| crystal | symmetry | case | functional | remark | result | lab value |
|---|---|---|---|---|---|---|
| Au2 Cu1 Fr1 Se2 | C2/m, #12 | lattice parameters set to FrAu<sub>2</sub>CuS<sub>2</sub> values | r2SCAN | - | computed VBM–CBM gap 1.4 eV | - |
| C3 Ge2 Si5 | I-4m2, #119 | (001) in-plane biaxial strain of +0.8% | PBEsol | - | density of states N(E) averaged over approximately E<sub>F</sub> ± 0.2 eV 0.151 states/eV per atom; average in-plane stress (tensile positive) 1.425 GPa | - |
| Mo5 Nb3 | Amm2, #38 | - | PBEsol | - | density of states N(E) averaged over approximately E<sub>F</sub> ± 0.2 eV 0.559 states/eV per atom; VRH shear modulus G 98.10 GPa; Young's modulus (Voigt–Reuss–Hill average) 259.4 GPa; Poisson's ratio (Voigt–Reuss–Hill average) 0.322; polycrystalline longitudinal elastic wave velocity v<sub>l</sub> 6.170 km/s; aggregate shear-wave velocity V<sub>S</sub> 3.163 km/s | - |
| Cu2Al3 | P-3m1 | +2.4% shear strain between [11-20] and [0001] | PET-OMat-S (machine-learned potential) | - | strain energy per atom 0.933 meV atom⁻¹; shear component of the stress tensor 0.851 GPa | - |
| Cu1 Mo1 Ti1 | P4/nmm, #129 | (100) in-plane biaxial strain of +0.75% | PBEsol | - | density of states N(E) averaged over approximately E<sub>F</sub> ± 0.2 eV 0.531 states/eV per atom; unscreened plasma energy averaged over polarisation directions 4.603 eV; ρ<sub>0λ</sub> averaged over transport directions 11.16 10⁻¹⁶ Ω m²; strain energy per atom 1.643 meV atom⁻¹; average in-plane stress (tensile positive) 2.404 GPa | - |
| hexagonal ZnSe | - | - | LDA | - | bulk modulus 71 GPa | ZnSe (F-43m): bulk modulus 64.9 GPa (polycrystal, ultrasonic pulse-echo overlap) |
| HfSnS4 | P-3m1 | +0.5% biaxial strain in the (0001) plane | LDA | - | volume 21 Å³ per atom | - |
| Al2 As2 In1 P1 | P3m1, #156 | - | PBEsol+D3 | - | volume 24 Å³ per atom | - |
| Ag4 Au4 Ge1 | I4/mmm, #139 | - | MACE-MPA-0 (machine-learned potential) | - | bulk modulus 94 GPa | - |
| scheelite-type PbWO<sub>4</sub> | - | - | N12 | - | volume 15 Å³ per atom | volume 15.28 Å³/atom (diffraction) |
| As1 In4 P3 | R-3m, #166 | - | HSE06 | - | volume 21 Å³ per atom | - |
| Zr3TiBi2Sb2 | P3m1 | - | PET-OMat-S (machine-learned potential) | - | volume 25 Å³ per atom | - |
| Ga1 O4 V1 | Cmcm, #63 | - | PET-OMAD-S (machine-learned potential) | without LO-TO splitting | maximum zone-center phonon frequency (no LO-TO splitting) 942 cm^-1 | - |
| Cd2 Te3 Zn1 | Cmc2<sub>1</sub>, #36 | - | r²SCAN+rVV10 | - | hole effective mass m<sub>h</sub>* harmonically averaged over directions 0.260 m_e | - |
| Ba1 C1 O3 | R3m, #160 | - | HSE06 | - | computed VBM–CBM gap 6.3 eV | - |
| Ga1 O4 Ta1 | Cmmm, #65 | - | r2SCAN | - | ΔE<sub>f</sub> -2.7 eV atom⁻¹ | - |
| Ge1 Pb4 S4 Se1 | R3m, #160 | - | r2SCAN | - | ΔE<sub>f</sub> -0.6 eV atom⁻¹ | - |
| Al8 Ba1 Sr3 | P3m1, #156 | lattice parameters set to BaCa<sub>3</sub>Al<sub>8</sub> values | r2SCAN | - | mean nearest-neighbour distance 3.010 Å; ⟨d⟩ from the Sr site to its 16 NNs 3.404 Å | - |
| Mg1 Te6 Zn5 | P3m1, #156 | (10-10) in-plane biaxial strain of -1.6% | r2SCAN | - | volume 29 Å³ per atom | - |
| Ag1 B1 Hg2 S4 | I-4, #82 | lattice parameters set to AgHg<sub>2</sub>BSe<sub>4</sub> values | r2SCAN | - | lowest q = 0 optical phonon frequency ν<sub>opt</sub> (minus sign if imaginary) 17.11 cm^-1 | - |
| Pb3 Se2 Sn3 Te4 | C2/m, #12 | (010) in-plane biaxial strain of +1.5% | SevenNet-0 (machine-learned potential) | without LO-TO splitting | maximum zone-center phonon frequency (no LO-TO splitting) 129 cm^-1 | - |
| Zn2CdTeO6 | R3 | - | r²SCAN+D4 | doubtful | hole effective mass m<sub>h</sub>* harmonically averaged over directions 1.942 m_e | - |
| Al1 Ga1 In2 Te4 | C2, #5 | - | MN15-L | - | effective mass of electrons 0.41 m_e | - |
| Cd2SeTe | Pmn21 | - | r2SCAN | - | volume 32 Å³ per atom | - |